Calculated properties

We ran HSE12 on MoPt2-type WPt$_2$ and found that its theoretical energy gap is 0.00 eV. When InHBrI (#160) is calculated with r²SCAN+D3(BJ) (remark: doubtful: it relaxed to a cell whose proportions differ from the given one's by over 8%), the atomic volume is 23.2 Å^3/atom. When AgAu$_4$Sn (#216) is calculated with HSE06 hybrid DFT (remark: without LO-TO splitting), the highest Γ-point phonon frequency is 214 cm⁻¹. When BaAl$_2$H$_2$ (#164) is calculated with HSE06 hybrid DFT, the min. optical phonon freq. at Γ (imag. as negative) is 132.4 cm⁻¹. We ran rVV10 on MnGa$_2$S$_4$ (manganese gallium sulfide) (#164) (remark: not the ground state; without LO-TO splitting) and found that its highest Γ-point phonon frequency is 383 cm⁻¹. When scheelite-type CaMoO4 (I41/a) (-1.5% uniaxial strain along [110]) is calculated with DFT-LDA, the theoretical smallest valence-to-conduction band gap at the same k-point is 3.431 eV. Measurements on unstrained CaMoO4 (I41/a) find a band gap of 4.76 eV (single crystal, optical absorption edge). When Ti$_2$TaVC$_2$ (#8) is calculated with DFT (PBEsol), the aggregate compressional wave velocity V$_P$ is 5.663 km s⁻¹, the transverse sound velocity v$_t$ of the polycrystalline aggregate is 2.437 km s⁻¹ and the Debye temperature from elastic wave velocities is 352.9 K. When MnRuNiAl (#216) (ε_[001] = +1.5%, uniaxial) is calculated with WC, the N(E) within ~0.2 eV of E$_F$ is 0.664 states/eV per atom, the mean carrier speed at the Fermi energy is 1.535 10⁵ m/s, the DOS spin polarization near E$_F$ is 71.47 % and the maximum site-projected spin moment is 3.040 Bohr magnetons. When Sc$_2$InAlN$_4$ (#10) is calculated with N12, the min. optical phonon freq. at Γ (imag. as negative) is 139.7 cm⁻¹, the mean clamped-ion dielectric constant is 8.652 and the direction-averaged n(0) is 2.941. When Sc$_4$Te$_5$Se (#5) is calculated with DFT (PBEsol), the arithmetic mean of the Voigt and Reuss shear moduli is 24.93 GPa, the isotropic Young's modulus in the Voigt–Reuss–Hill (VRH) scheme is 64.91 GPa, the maximum zone-centre vibrational frequency of the computational cell is 272.5 cm⁻¹, the E$_{mix}$ (ref. Sc$_2$Se$_3$ and Sc$_2$Te$_3$, both R$\bar{3}$c) is 11.83 meV per atom, the ν$_{VRH}$ is 0.302 and the aggregate compressional wave velocity V$_P$ is 4.080 km s⁻¹. We ran rVV10 on Sn$_3$Te$_4$ (#166) and found that its E$_{form}$ is -0.23 eV/atom. We ran r2SCAN meta-GGA on Rh$_2$AgZn$_3$ (#123) and found that its lattice parameter a is 3.063 Å, its unit-cell edge length c is 8.948 Å, its D$_{calc}$ is 10.08 g/cm³ and its average nearest-neighbor distance ⟨d$_{NN}$⟩ is 2.588 Å. We ran LDA+U on Sr2LaFe2RuO9 (P-3m1) and found that its net magnetization is 0.63 μ_B/atom. We ran PET-OMat-S (machine-learned potential) on Ta$_2$Rh (#140) and found that its elastic modulus C$_{44}$ is 50.76 GPa, its ν$_{VRH}$ is 0.382, its aggregate compressional wave velocity V$_P$ is 4.420 km s⁻¹, its transverse sound velocity v$_t$ of the polycrystalline aggregate is 1.929 km s⁻¹ and its Debye temperature from elastic wave velocities is 251.0 K. When Sc$_3$GaN (#221) is calculated with DFT (PBEsol), the atomic volume is 16.3 Å^3/atom. When La$_3$Tl$_3$S$_3$TeSe$_2$ (#8) ([100], [010] shear strain component = +3.6%) is calculated with MACE-MPA-0 (machine-learned potential), the E(ε) − E(0) is 2.757 meV per atom and the shear stress component is 0.757 GPa. We ran HSE06 hybrid DFT on Lu$_2$Pt$_2$Al (#12) and found that its N(E) within ~0.4 eV of E$_F$ is 0.487 states/eV per atom. We ran DFT (PBEsol) on YZrSb (#129) and found that its ρ$_{0λ}$ within the basal plane is 11.16 10⁻¹⁶ Ω m², its ρ × λ parallel to the c axis is 35.73 10⁻¹⁶ Ω m² and its ν$_{VRH}$ is 0.310. We ran PET-OMAD-S (machine-learned potential) on TiAgB (#63) and found that its atomic volume is 12.3 Å^3/atom. We ran WC on Sr$_2$GeO$_4$ (strontium orthogermanate) (#11) (at a pressure of 4 GPa) and found that its atomic volume is 14.5 Å^3/atom. When ZrNiCu4 (F-43m) is calculated with HISS, the theoretical energy gap is 0.00 eV. When MoP (molybdenum monophosphide) (#187) is calculated with HSE06 hybrid DFT, the atomic volume is 14.1 Å^3/atom. In the lab, MoP (P-6m2) shows a volume of 14.35 Å³/atom (diffraction). We ran rVV10 on HfSe3 (P21/m) (-1% biaxial strain in the (001) plane) and found that its min. optical phonon freq. at Γ (imag. as negative) is 41.15 cm⁻¹. We ran PET-OMat-S (machine-learned potential) on BaSrPd$_2$P$_2$ (#164) and found that its min. optical phonon freq. at Γ (imag. as negative) is 66.43 cm⁻¹.